Computed values

At the revTPSS level, RhCu3 intermetallic (Cmmm, No. 65) (remark: doubtful: it includes the strain energy of another functional's geometry) shows an E_f of 0.04 eV atom⁻¹. According to r²SCAN+D3(BJ), CsRbPtCl3Br3 (R3m, No. 160) (remark: doubtful: it includes the strain energy of another functional's geometry) has an E_f of -1.46 eV atom⁻¹. At the RPBE+D3 level, cubic aluminum antimonide (remark: doubtful: it includes the strain energy of another functional's geometry) shows an E_f of -0.17 eV atom⁻¹. Experimentally, it has a formation enthalpy of -50.4 kJ/mol, or -0.261 eV/atom (zincblende, 298.15 K). According to PBE+D3(BJ), Ga2TeSe (R3m, No. 160) has an E_f of -0.41 eV atom⁻¹. According to r2SCAN meta-GGA, Fe2P-type Pt2Ge (P-62m) has an E_f of -0.36 eV atom⁻¹. At the DFT (PBEsol) level, strontium nickel germanide (SrNi2Ge2) (I4/mmm, No. 139) (remark: doubtful: it includes the strain energy of another functional's geometry) shows an E_f of -0.54 eV atom⁻¹. According to PBE+D3(BJ), tungsten molybdenum vanadium sulfide (WMo2VS8) (Cm, No. 8) has an E_f of -0.99 eV atom⁻¹. At the RPBE level, Li2Sn5 (P4/mbm) (remark: doubtful: it includes the strain energy of another functional's geometry) shows an E_f of -0.13 eV atom⁻¹. According to DFT (PBEsol), osmium ruthenium phosphide (Os3RuP8) (C2/m, No. 12) has an E_f of -0.63 eV atom⁻¹. According to PBE+D3(BJ), a free-standing 2D crystal of antimony trisulfide (Pnma, No. 62) (1L) has an E_f of -0.24 eV atom⁻¹. At the DFT (PBEsol) level, Ag3W intermetallic (Fm-3m, No. 225) shows an E_f of 0.83 eV atom⁻¹. At the DFT-LDA level, a sheet of tetradymite-type Sb2SeTe2 (R-3m) (1 layer) (remark: doubtful: it includes the strain energy of another functional's geometry) shows an E_f of -0.12 eV atom⁻¹. At the DFT (PBE) level, FeCu3Co4Mn4Ni4 (I4mm, No. 107) shows an E_f of 0.04 eV atom⁻¹. At the PBE+D3(BJ) level, a free-standing 2D crystal of NbSSe (P-3m1, No. 164) (1L) shows an E_f of -0.89 eV atom⁻¹. According to r2SCAN meta-GGA, aluminum indium gallium phosphide (AlIn2Ga3P6) (Cm, No. 8) has an E_f of -0.32 eV atom⁻¹. According to MACE-MPA-0 (machine-learned potential), lutetium scandium yttrium oxide (LuScY2O6) (Cm, No. 8) has an E_f of -3.63 eV atom⁻¹. At the DFT (PBEsol) level, tantalum tungsten carbide (Ta3WC4) (Pm-3m, No. 221) shows an E_f of -0.45 eV atom⁻¹. According to rev-vdW-DF2, yellow thallium iodide has an E_f of -0.86 eV atom⁻¹. Measurements on TlI (Cmcm) find a formation enthalpy of -29.7 kcal/mol, or -0.644 eV/atom (298 K). At the rev-vdW-DF2 level, a sheet of GeSb2S2Te2 (R3m) (1 layer) shows an E_f of -0.14 eV atom⁻¹. According to r²SCAN+rVV10, Zr2TiSnN4Cl4 (Fmm2, No. 42) has an E_f of -1.59 eV atom⁻¹. According to AM05, Zn6Se2STe3 (P31m, No. 157) has an E_f of -0.41 eV atom⁻¹. According to DFT (PBE), aluminum indium gallium antimonide (AlInGa6Sb8) (F-43m, No. 216) has an E_f of -0.16 eV atom⁻¹. According to DFT-LDA, cubic silver oxide (Pn-3m, No. 224) has an E_f of -0.13 eV atom⁻¹. Measurements on it find a formation enthalpy of -31 kJ/mol (298 K, Kubaschewski thermochemical tables). According to PBE+D3(BJ), aluminum gallium nitride (AlGa2N3) (Imm2, No. 44) (remark: doubtful: it includes the strain energy of another functional's geometry) has an E_f of -0.86 eV atom⁻¹. According to PET-OMat-S (machine-learned potential), Pb6C4SnGe (C2, No. 5) has an E_f of 1.17 eV atom⁻¹. According to BLYP, Mg7SiN6 (Ibam) (remark: doubtful: it includes the strain energy of another functional's geometry) has an E_f of -1.07 eV atom⁻¹. According to r2SCAN meta-GGA, zinc-blende SiGe has an E_f of 0.02 eV atom⁻¹. According to DFT (PBEsol), hafnium zirconium titanium nitride (Hf3Zr2TiN6) (C2/m, No. 12) has an E_f of -1.95 eV atom⁻¹. At the PET-OMat-S (machine-learned potential) level, Ca2Au2Pb intermetallic (P4/mbm, No. 127) (remark: doubtful: it relaxed to a cell whose proportions differ from the given one's by over 8%) shows an E_f of -0.73 eV atom⁻¹. According to MACE-MPA-0 (machine-learned potential), Pb3SnS4 (P4/mmm) has an E_f of -0.51 eV atom⁻¹. At the DFT (PBEsol) level, Si6Sn3GeC2 (P3, No. 143) shows an E_f of 0.19 eV atom⁻¹. At the r2SCAN meta-GGA level, MnP-type NiSi (Pnma) (remark: doubtful: it includes the strain energy of another functional's geometry) shows an E_f of -0.47 eV atom⁻¹. As measured, it has a formation enthalpy of -20.6 kcal/mol, or -0.447 eV/atom (298 K).